DFT results

1. hexagonal CaAg4Al6 (space group P-6m2), cadmium on the silver site (9-fold site), 1 in 12: vdW-DF-C09 density of states within about 0.4 eV of the Fermi energy 0.305 states/eV per atom
2. L10 PtHg, (110) surface plane, 8.4 Å film: DFT-PBEsol theoretical energy gap 0.0 eV
3. rhombohedral BiRu3O6 (space group R3), lead on the ruthenium site (site 2 of 3), 1 in 9: DFT-r2SCAN density of states within about 0.4 eV of the Fermi energy 0.573 states/eV per atom
4. BaPdCuGa2 (space group P4/nmm), (110) surface, 4.4 Å film: DFT-r2SCAN density of states within about 0.2 eV of the Fermi energy 0.428 states/eV per atom
5. Cu2Nb8O21 (space group C2/m): DFT-HSE06 cell length a 10.54 Å, b-axis lattice constant 6.416 Å, cell length c 10.16 Å, conventional unit cell angle β 100.2 °; vs experimental value: a = 10.533, b = 6.431, c = 10.173 Å (single crystal, 223 K, single-crystal X-ray diffraction, on the paper's own axes)
6. tetragonal NiPdAl2Pb2 (space group P-4m2): PET-OMat-S (machine-learned potential) ΔH_mix relative to NiAlPb (F-43m) and PdAlPb (F-43m) 0.930 meV/atom
7. rhombohedral Ba2NiCu (space group R3m): MACE-MPA-0 (machine-learned potential) enthalpy of formation 0.0 eV atom⁻¹
8. Cd2Zn2SeTe3 (space group P3m1), Bi substituting for Te (site 2 of 3), 1 in 12: DFT-r2SCAN substitution energy E_sub 1.9 eV